* Mo₂CuAl (space group #139): r²SCAN average DOS within approximately ±0.2 eV of the Fermi level 0.494 states/eV per atom, mean Fermi speed 5.703 10⁵ m/s, Drude plasma energy ħω_p averaged over directions 5.999 eV, ħω_p,ab 6.635 eV, c-axis unscreened plasma energy 4.463 eV, ρ_0λ averaged over transport directions 9.003 10⁻¹⁶ Ω m²
* BiPO4 (space group Cmcm), at 6 GPa: r²SCAN cell volume per atom 12.6 Å³ per atom; vs measured: BiPO4 (P21/m) at ambient pressure: volume 13.44 Å³/atom (diffraction)
* ordered Mg₀.₂₅Zn₀.₇₅S₀.₅Te₀.₅ (space group #5): HISS (remark: without LO-TO splitting) top zone-centre optical mode 352 1/cm
* nickel carbodiimide (space group #63): HSE cell volume per atom 10.0 Å³ per atom; vs measured: NiCN2 (P63/mmc): volume 9.98 Å³/atom (293 K, diffraction)
* InNbO3 (space group R3m): HSE calculated band gap 1.52 eV
* HfNbRuZn (space group I4/mmm), +1.12% shear strain between [001] and [110]: HISS calculated band gap 0.00 eV
* Ca4TaSbN6 (space group C2): EV93 harmonic mean of the directional hole effective masses 0.561 m_0
* BaSiP₂O₈ (space group #12): DD-r2SCANH calculated min. direct gap 9.656 eV
* CaAsH (space group #11), at the lattice parameters of SrAsH: GGA-PBEsol calculated band gap 0.58 eV
* V₃O₄ (space group #139): PBEsol+SOC (remark: doubtful) average DOS within approximately ±0.2 eV of the Fermi level 0.891 states/eV per atom, maximum local spin moment 1.455 μ_B, maximum on-site orbital magnetic moment (absolute value) 0.027 μ_B
* ordered ZnSiPSb₀.₅As₀.₅ (space group #5): r²SCAN cell volume per atom 21.5 Å³ per atom
* GaAl2As3 (space group I-4m2), +2% uniaxial strain along [001]: GLLB-SC calculated band gap 2.15 eV
* Y10PN (space group P2/m): GGA-PBEsol bulk elastic modulus 48 GPa
* KNaZn2As2 (space group P-3m1), on the lattice of KNaZn2P2: HSE calculated min. direct gap 1.508 eV
* CaH₄Se₂Br₂ (space group #12): vdW-DF-cx cell volume per atom 21.7 Å³ per atom
* CsRb2SbF6 (space group R3): optB86b-vdW E_f -2.76 eV per atom
* ordered Sn₁.₅Si₀.₅Pb₃ (space group #160): vdW-DF2 E_f 0.19 eV per atom
* Cd₂Mg₃ZnS₆ (space group #8): LC-ωPBE calculated band gap 8.28 eV
* Al3BP3As (space group Pmm2), +1% biaxial strain in the (001) plane: r²SCAN first-shell B bond distance (max.) 2.166 Å, relative change in the (001) interplanar spacing -0.793 %
* SmYO₂Br₂ (space group #74), +1% (001) biaxial strain, out-of-plane dimension fixed: r2SCAN+D3(BJ) maximum local spin moment 4.866 μ_B, mean biaxial stress (tension positive) 1.755 GPa
* Cu₂InBTe₂Se₂ (space group #1): PET-MAD-S 1.6 (machine-learned potential) bulk elastic modulus 63 GPa
* ordered Mg₀.₅Hg₀.₅S₀.₂₅Se₀.₇₅ (space group #156), at the lattice parameters of Cd₂Hg₂SSe₃: MACE-MPA-0 (machine-learned potential) (remark: without LO-TO splitting) top zone-centre optical mode 307 1/cm
* Hf₂ScCu₃Al₆ (space group #12): optPBE-vdW average DOS within approximately ±0.4 eV of the Fermi level 0.416 states/eV per atom, mixing energy relative to HfCuAl₂ and ScCuAl₂ in the P4/mmm structure -3.341 meV per atom
* BiSbOS₂ (space group #46), at the lattice parameters of YBiOS₂: GGA-PBEsol frequency of the lowest Γ-point optical mode (negative values denote imaginary frequencies) -106.6 1/cm